Simulation summary

* inverse perovskite Ba3GeO [Pnma]: r2SCAN calculated Eg 0.51 eV [experiment: band gap 0.58 eV (orthorhombic inverse perovskite, ceramic, 300 K, diffuse reflectance)]
* CaCo2O4 [P21/m]: HSE06 calculated Eg 4.09 eV
* In2SbP [I-42d]: HSE06 calculated Eg 0.70 eV
* BaAgScTe3 [Pnma]: HSE06 calculated Eg 1.10 eV
* Ba3FeWMoO9 [P4mm]: r2SCAN calculated Eg 0.00 eV
* K3NiH4Br [P4/nmm]: HSE06 calculated Eg 3.26 eV
* RbK3Hg4Sb4Te10Se2 [P1]: G0W0 with spin-orbit coupling calculated Eg 1.86 eV
* MoSb2O6 [Fmm2]: r2SCAN+U calculated Eg 2.49 eV
* SiP [P42/m]: GW (G₀W₀@r2SCAN) calculated Eg 1.14 eV [experiment: SiP (Cmc21): band gap 1.71 eV]
* Zn2P2O7 [C2]: HSE06 calculated Eg 6.00 eV
* AgCu2Sc3TeSe5 [P31m]: r2SCAN calculated Eg 0.92 eV
* Li2SrCa2Ge2Te4Se2 [R-3m]: HSE06 calculated Eg 2.05 eV
* Cu2Ti3Nb2O12 [P21/c]: HSE06 calculated Eg 1.88 eV
* Cu9Be5AuSi5S20 [I-4]: HSE06 calculated Eg 3.07 eV
* PbPt3O6 [Cmmm]: HSE06 calculated Eg 0.26 eV
* Cd2AuGaTe4 [I-42m]: HSE06+D3 calculated Eg 1.02 eV